Computed values

alpha-Na2UO4 (100) surface
functional: r2SCAN
surface energy γ: 0.58 J m-2

Tl3F5 (Pnma)
functional: r2SCAN
G: 12 GPa
modulus of elasticity in tension: 33 GPa

Mg24InAl15N32 (P1)
functional: r2SCANh
ΔHf: -1.09 eV atom⁻¹

K2Si4O9 (P-1)
functional: r2SCAN
ion-clamped dielectric constant (r²SCAN): 2.20

weberite-type La3TaO7, Al interstitial
functional: r2SCAN
remark: with the framework broken
binding energy of an extra aluminum atom to the host lattice: -2.42 eV

MoSi (P4/nmm), dilute Zn solute
functional: r2SCAN
enthalpy of solution of Zn substituting for Si: 0.82 eV
solution energy of Zn on the Si site at saturation: 0.82 eV
misfit volume of substitutional zinc on the silicon sublattice: 1.7 Å^3

NbCuSi2 (001) surface (P4/nmm)
functional: r2SCAN
remark: on the Cu side of (001), next to Cu
dissociative adsorption barrier of gas-phase H2 (r2SCAN): 0.271 eV
r2SCAN dissociative adsorption energy of H2 (adjacent fragments): -0.36 eV
energy of the H2 dissociation transition state with the r2SCAN functional: 0.27 eV

LiPt3B (21-31) surface (P-62m)
functional: r2SCAN
surface energy γ: 1.75 J m-2

Y4TiN5 (I4/mmm), (112) surface
functional: r2SCAN
surface energy γ: 1.11 J m-2

double perovskite Ba2CaIrO6
functional: r2SCAN
ρ: 6.83 g/cm³
decomposition energy (negative if stable): -97 meV per atom
cohesive energy: 5.41 eV atom⁻¹

Ag2Ga2SeS3 (C2), S-site P
functional: the study of a defect (r2SCAN, against HSE06's band edges)
energy of formation of the defect with the Fermi energy at the gap centre, in the growth limit that favours it: 0.93 eV
defect formation energy E_f (most stable site, EF at mid-gap, growth conditions favoring the defect): 0.93 eV

PrPt2In6Sn (I4/mmm)
functional: r2SCAN+rVV10
remark: 4f moments left out
magnetic moment: 0.00 Bohr magnetons per atom

Hf5TaC4 (C2/m), dilute F solute
functional: r2SCAN
enthalpy of solution of F substituting for C: -3.96 eV
solution energy of F on the C site at saturation: 1.09 eV
misfit volume of substitutional fluorine on the carbon sublattice: 3.4 Å^3

Li3CuAg4 (116) surface (I4/mmm)
functional: r2SCAN
vacuum work function: 3.38 eV

SrRu4Sb12 (301) surface (Im-3)
functional: r2SCAN
surface energy γ: 0.96 J m-2

Zr5Zn39 (C2/m)
functional: r2SCAN
magnetic moment: 0.00 Bohr magnetons per atom

wurtzite AlN (P63mc)
functional: r2SCAN+rVV10
G: 132 GPa
modulus of elasticity in tension: 328 GPa
measured: shear modulus 126 GPa (ceramic, hot-pressed), Young's modulus 300 GPa (technical ceramic, density 3.0 g/cm3)

Ba5In4Bi5 (211) surface (P4nc)
functional: r2SCAN+rVV10
surface energy γ: 0.62 J m-2

Pt(CH5N)2(C5H6ON3)2·4H2O (P-1)
functional: r2SCAN+rVV10
G: 9 GPa
modulus of elasticity in tension: 24 GPa

Rh5Ga6 (Immm)
functional: r2SCAN
magnetic moment: 0.00 Bohr magnetons per atom

Ge3Si (001) surface (P-4m2)
functional: r2SCAN+rVV10
remark: may be polar
surface energy γ: 1.31 J m-2

ThZn2 (P6/mmm)
functional: r2SCAN+rVV10
volume per atom: 21.1 A^3/atom
measured: volume 21.23 Å³/atom (diffraction)

Ba8Bi5S (I-4)
functional: r2SCAN+rVV10
incompressibility: 27 GPa

Ca6GeO8 (100) surface (Fm-3m)
functional: r2SCAN
remark: with the H2O split
adsorption energy of H2O at a cation site: -1.04 eV
relative energy of adsorption ΔEad(H2O) − ΔEad(NH3) at a surface metal or metalloid ion: -0.43 eV